First-principles data

Crystal	Symmetry	System	Theory	Remark	Result	experiment
4H-ZnS	P63mc	started as P63mc	r2SCAN	-	V/N 19.6 Å3/atom	volume 19.81 Å³/atom (4-layer polytype, diffraction)
chalcopyrite-type ZnGeP2	-	-	r2SCAN	-	bulk modulus B 84 GPa	bulk modulus 79 GPa (energy-dispersive x-ray diffraction in a diamond anvil cell)
FeNiPBr	P3m1, trigonal	-	MACE-MPA-0 (machine-learned potential)	-	V/N 15.7 Å3/atom	-
NaLaSn2O6	C2/m, monoclinic	-	MACE-MPA-0 (machine-learned potential)	-	lowest optical phonon frequency at Γ (imaginary shown as negative) 40.67 cm^-1	-
GeScGaSe4	I-4m2, tetragonal	-	PET-OMat-S (machine-learned potential)	-	lowest optical phonon frequency at Γ (imaginary shown as negative) -62.13 cm^-1	-
rock-salt BaS	Fm-3m	-	LDA	-	calculated smallest direct gap 1.943 eV	smallest direct gap 3.94 eV (NaCl type, single crystal, 2 K, direct gap at X point)
NiSi	Pmmn, orthorhombic	-	SevenNet-l3i5 (machine-learned potential)	doubtful: it relaxed to a cell whose proportions differ from the given one's by over 8%	V/N 11.7 Å3/atom	NiSi (Pnma): volume 12.10 Å³/atom (diffraction)
Nb6AlSiC4	P-6m2	-	WC	-	formation energy -0.66 eV/atom	-
Sr2GaBiO6	Fm-3m, cubic	-	PBE	-	calculated electronic band gap 0.00 eV	-
tetragonal WSi2	-	-	PBEsol	doubtful: it includes the strain energy of another functional's geometry	E − E(P6422) -66.66 meV atom⁻¹	-
BiCuSeO	P4/nmm, tetragonal	under biaxial strain of -2% in the (110) plane	HSE06	-	calculated smallest direct gap 1.399 eV	-
GaB2N2P	P3m1, trigonal	-	PBEsol	-	formation energy -0.37 eV/atom	-
Hf5NbN6	P-3m1, trigonal	-	TPSS	-	DOS within ~0.4 eV of EF 0.317 states/eV per atom	-
HfSi2O6	C222, orthorhombic	12 GPa	PBE	doubtful	orientationally averaged effective hole mass (harmonic average) 2.144 m_0	-
ordered Mg0.5Zn0.5O	Cm, monoclinic	-1.5% uniaxial strain parallel to [100]	PBE	-	V/N 12.2 Å3/atom	-
WMoS3Te	P3m1	-1.5% biaxial strain in the (0001) plane	HSE06	-	calculated electronic band gap 0.84 eV	-